First-principles data

MACE-MPA-0 (machine-learned potential) gives Rb2Na2Cu2SbP (Pm) (remark: doubtful) a bulk modulus of 26 GPa. PBEsol predicts that FeCo4Ni4 (I4/mmm) has a bulk modulus of 231 GPa. PBEsol predicts that A15 Nb3Ga has a bulk modulus of 178 GPa. As measured, Nb3Ga (Pm-3n) has a bulk modulus of 198 GPa (powder). rVV10 gives SrPb2O2Cl2 (C2/m) a bulk modulus of 29 GPa. PET-OMAD-S (machine-learned potential) predicts that Ti5Ru4Rh (P4/mmm) has a bulk modulus of 203 GPa. PET-OMat-S (machine-learned potential) gives Cs5AuAs2 (R-3m) a bulk modulus of 14 GPa. PET-OMAD-S (machine-learned potential) gives MgAu8Al2 (C2/m) a bulk modulus of 133 GPa. HSE06 predicts that Cs5KH4F2 (C2/m) has a bulk modulus of 13 GPa. r2SCAN predicts that CaIn2PbBr6 (R3) has a bulk modulus of 19 GPa. PBEsol gives MnSnNi6 (Fm-3m) a bulk modulus of 191 GPa. MACE-MPA-0 (machine-learned potential) gives Nb6AlSi2C3 (Cmcm) a bulk modulus of 171 GPa. PBEsol predicts that Ca4MgIn3 (R-3m) has a bulk modulus of 36 GPa. PET-MAD-S 1.6 (machine-learned potential) gives Ir5Pt (P4/mmm) a bulk modulus of 271 GPa. PBEsol predicts that NiAu4Cu2 (I4/mmm) has a bulk modulus of 159 GPa. r2SCAN predicts that Ti2VPt (Ama2) has a bulk modulus of 190 GPa. PET-OMat-S (machine-learned potential) predicts that Si5Ge3N16 (P-1) has a bulk modulus of 285 GPa.